DFT results

According to PET-OMAD-S (machine-learned potential), MoW2Si6 (space group C222) (+0.8% uniaxial strain parallel to [100]) has a volume of 13.3 Å3/atom.
At the MACE-MPA-0 (machine-learned potential) level, AlGaB2N4 (space group Cm) shows a volume of 8.4 Å3/atom.
At the SevenNet-l3i5 (machine-learned potential) level, K2Se3 (space group Cmc21) shows a volume of 32.2 Å3/atom. Experimentally, it has a volume of 30.89 Å³/atom (diffraction).
At the DFT-LDA level, PbSiCSn (space group R3m) (at 3 GPa) shows a volume of 19.3 Å3/atom.
According to GGA-PBE, zinc-blende AlP has a volume of 20.9 Å3/atom.
At the WC level, Al7P3As2Sb2 (space group R3m) shows a volume of 23.8 Å3/atom.
At the r2SCAN+rVV10 level, ReWS4 (space group P-6m2) (under 1 GPa pressure) shows a volume of 17.7 Å3/atom.
At the SevenNet-0 (machine-learned potential) level, CdTaSe2 (space group P-6m2) shows a volume of 23.9 Å3/atom.
According to PET-OMat-S (machine-learned potential), Pd2CeSi2 (space group I4/mmm) (-2.4% (001) biaxial strain) has a volume of 17.3 Å3/atom.
According to MACE-MPA-0 (machine-learned potential), LuLaO3 (space group P3m1) (-0.75% (0001) biaxial strain) has a volume of 14.6 Å3/atom.
At the GGA-PBEsol level, V2O3 (space group Ia-3) shows a volume of 10.0 Å3/atom. Experiment gives V2O3 (R-3c) a volume of 9.91 Å³/atom (diffraction).
According to GGA-PBE, ScTe2Sb3Se (space group R3m) (-3% (10-10) biaxial strain) has a volume of 28.7 Å3/atom.